Compound	Space group	Case	Functional	Result	measured
TeS	P1, No. 1	biaxial ε_∥ = -1%, (001) plane	GGA-PBEsol	calculated E_gap 0.51 eV	-
AgHg2BSe3S	Pmn21	-	GGA-PBEsol	shear sound speed (polycrystalline) 1.659 km s⁻¹; θ_D from elastic constants 196.6 K	-
Gd₃RhZn₂	P4/mmm, No. 123	-	GGA-PBEsol	net spin moment 3.62 μB/atom	-
Na2La2SeS3	Cm	-	GGA-PBEsol	m_h* (harmonic average over directions) 0.904 mₑ; isotropic shear modulus μ (Hill approximation) 23.38 GPa; isotropic Young's modulus in the Voigt–Reuss–Hill (VRH) scheme 58.60 GPa; max. Γ phonon freq. (computed cell) 245.1 cm⁻¹; mixing energy relative to NaLaSe₂ and NaLaS₂ in the R-3m structure 2.888 meV/atom; Poisson's ratio (Hill) 0.253	-
In₂Ga₂AlP₅	Imm2, No. 44	-	r2SCAN+D4	m_h* (harmonic average over directions) 0.252 mₑ	-
Na2PH	I4mm	-	PET-OMAD-S (machine-learned potential)	ΔE_f -0.33 eV atom⁻¹	-
GaNbO₄	C2/m, No. 12	+4.5% (010) biaxial strain, out-of-plane dimension fixed	GGA-PBEsol	softest optical mode frequency at q = 0 (negative if unstable) 109.1 cm⁻¹	-
GaAl₄BP₆	Cm, No. 8	-	LDA	electron effective mass 0.36 mₑ	-
TaNiSi	F-43m, No. 216	under an applied pressure of 20 GPa	vdW-DF3-opt1	average DOS within approximately ±0.2 eV of the Fermi level 0.693 states/eV per atom; Fermi-surface average of v_F 4.020 10⁵ m/s	-
Ba₂SbAsO₇	Imma, No. 74	-	r²SCAN	electron effective mass 0.34 mₑ	-
Cu₃Sn	P6₃/mmc, No. 194	biaxial ε_∥ = +3%, (11-20) plane	HSE	volume 15.0 Å³/atom	unstrained Cu3Sn (Cmcm): volume 14.29 Å³/atom (293 K, diffraction)
BaSiS3	C2/m	-	MACE-MPA-0 (machine-learned potential)	K_0 27 GPa	-